Computed values

| compound | space group | case | functional | remark | result | experiment |
|---|---|---|---|---|---|---|
| Ba₂GeBi₅ | I4mm, tetragonal | neutral antisite Ge on the Bi sublattice (GeBi) (5-fold site), 32 atoms per supercell | DFT-HSE06 | doubtful: the cells may differ in a second way, such as a distortion that only some of them made, so their differences needn't come from the stated change | DOS within ~0.4 eV of E_F 0.408 states/eV per atom | - |
| ordered W₀.₆Mo₀.₄S₂ | Cm, monoclinic | 2D sheet, 2-layer-thick film | DFT (LDA) | doubtful | electron affinity 4.2 eV | - |
| SrCaAl₄O₈ | Imm2, orthorhombic | O-site F (FO) (site 1 of 3), 1 out of 24 | DFT (LDA) | doubtful: it includes the strain energy of another functional's geometry | substitutional energy 2.4 eV | - |
| NbIr | - | (101) film, about 9 Å thick, with Ta for the outermost Nb | HISS | - | DOS within ~0.2 eV of E_F 0.617 states/eV per atom | - |
| TiCr2 | Fd-3m | Zr substituting for Cr, 1 in 16 | HISS | - | DOS within ~0.4 eV of E_F 0.462 states/eV per atom | - |
| TiTaO₄ | P2/c, monoclinic | (001) surface plane, 7.5 Å thick film | DFT-r2SCAN | - | DOS within ~0.2 eV of E_F 0.299 states/eV per atom; spin polarization P close to the Fermi level 99.55 %; maximum local spin moment 0.865 μ_B | - |
| In₂GaP₂As | Cm, monoclinic | In-site Hg (HgIn) (next to 1 As and 3 P), 1 out of 12 | DFT (LDA) | doubtful: it includes the strain energy of another functional's geometry | substitutional energy 1.2 eV | - |
| Ti2TaAl3 | Cmmm | (010) surface, 11.9 Å film | optB88-vdW | doubtful: it includes the strain energy of another functional's geometry | surface energy γ 1.7 J/m^2 | - |
| HfZr3Se12 | Cm | - | DFT (LDA) | doubtful: it includes the strain energy of another functional's geometry | enthalpy of mixing ΔH_mix from the P21/m end members HfSe₃ and ZrSe₃ 0.092 meV/atom | - |
| Na₂CaSnBr₆ | R3, rhombohedral | neutral Na vacancy defect (VNa) (site 1 of 2), 30-atom host supercell, chemical potentials taken from the elemental phases | DFT-r2SCAN | - | E_f 3.7 eV | - |
| Au₅Ag₆Cu | Immm, orthorhombic | (001) surface plane, 18.1 Å thick film | vdW-DF2 | doubtful: it includes the strain energy of another functional's geometry | surface energy γ 0.5 J/m^2 | - |
| DyAl | Pm-3m | - | DFT-PBEsol | - | net magnetization 2.4 μB/atom | - |
| H₂MnOCl₂ | Pnma, orthorhombic | - | DFT-HSE06 | - | mean atomic volume 17 A^3/atom | volume 16.02 Å³/atom (298 K, diffraction) |
| Ba3SiO | Imma | neutral Si vacancy, 30-atom cell | DFT-r2SCAN | - | avg. 1NN radial relaxation around the defect (+ outward, − inward) -0.157 Å; largest displacement magnitude among host-lattice atoms 0.253 Å | - |
| BaRu₄Sb₁₂ | Im3̄, cubic | Ru-site Fe (FeRu), 1 out of 8 | DFT-PBEsol | - | substitutional energy 0.5 eV | - |
| ordered In₀.₃₇₅Ga₀.₆₂₅Se | P3m1, trigonal | - | HSE06+D3(BJ) | - | theoretical widest band gap in the vicinity of the Fermi level 1.341 eV; theoretical energy gap between occupied and unoccupied states 1.341 eV | - |
| Y5InAl4 | P4/mmm | (110) surface, 5.1 Å film | DFT-PBEsol | - | surface energy γ 1.1 J/m^2 | - |
| Ag₂CdSnS₂Se₂ | Fmm2, orthorhombic | - | SevenNet-l3i5 (machine-learned potential) | - | heat of formation -0.4 eV atom⁻¹ | - |
| Eu₂H₃Br | P3̄m1, trigonal | (112̄0) surface plane, 7.9 Å thick film | DFT-HSE06 | - | ionization potential (IP) 2.8 eV | - |
| LaRhAl2 | - | (001) film, about 11 Å thick (on the ordered crystal's own axes) | DFT-PBEsol | - | DOS within ~0.2 eV of E_F 0.648 states/eV per atom | - |
| CsLaTe₂ | R3̄m, rhombohedral | neutral La vacancy defect (VLa), 28-atom host supercell, chemical potentials taken from the elemental phases | AM05 | doubtful: it includes the strain energy of another functional's geometry | E_f 7.4 eV | - |
| Co₄Pt₂Cu | R3̄m, rhombohedral | (112̄0) surface plane, 6.5 Å thick film | optB88-vdW | doubtful: it includes the strain energy of another functional's geometry | surface energy γ 2.4 J/m^2 | - |
| Ta | Fd-3m | - | r2SCAN+SOC | - | mean atomic volume 19 A^3/atom | Ta (P-421m): volume 18.44 Å³/atom (295 K, diffraction) |
| Ga4AlBN4Sb2 | Cm | - | optB88-vdW | - | mean atomic volume 16 A^3/atom | - |
| HfTa₂Cr₈Al | P3m1, trigonal | Ta-site Zr (ZrTa) (next to 12 Cr, 3 Hf and 1 Ta), 1 out of 6 | DFT-r2SCAN | - | DOS within ~0.4 eV of E_F 0.739 states/eV per atom | - |
| Pb7SeTe6 | I4/mmm | neutral Pb vacancy (site 3 of 4), 28-atom cell, from the pure elements | r2SCAN+rVV10 | doubtful: it includes the strain energy of another functional's geometry | E_f 2.1 eV | - |
| RbBeCl₃ | C2/m, monoclinic | neutral interstitial H atom (Hᵢ), 30-atom host supercell, chemical potentials taken from the elemental phases | PET-OMat-S (machine-learned potential) | - | E_f 2.4 eV | - |
| InSnSb | P3m1, trigonal | (112̄0) surface plane, 10.7 Å thick film | DFT-r2SCAN | - | avg. NN distance r_NN 2.952 Å; slab thickness between the outermost nuclei 8.959 Å; minimum distance between any two atoms 2.892 Å | - |
| Pd₈Ag | - | (100) slab, slab thickness ca. 8 Å, Miller indices {110} in the underlying cubic lattice, Au substitution at the outermost Pd positions | DFT-PBEsol | - | DOS within ~0.2 eV of E_F 1.050 states/eV per atom | - |
| CoIr₂Ni₃GeSi₅ | Pmm2, orthorhombic | - | DFT-PBEsol | - | mean atomic volume 12 A^3/atom | - |
| Cu₃AgSi₂S₂Se₄ | P1, triclinic | - | DFT-PBEsol | - | mean atomic volume 20 A^3/atom | - |
| Ti₄C₃O | R3̄m, rhombohedral | (112̄0) surface plane, 4.6 Å thick film | MS0 | doubtful: it includes the strain energy of another functional's geometry | surface energy γ 3.4 J/m^2 | - |